Task: estimate the DFT-PBE result for tiemannite (mercuric selenide) (under biaxial strain of +4.5% in the (001) plane).
Answer: mean atomic volume 31.6 Å³/atom
When unstrained HgSe (F-43m) is measured, the volume is 28.07 Å³/atom (diffraction).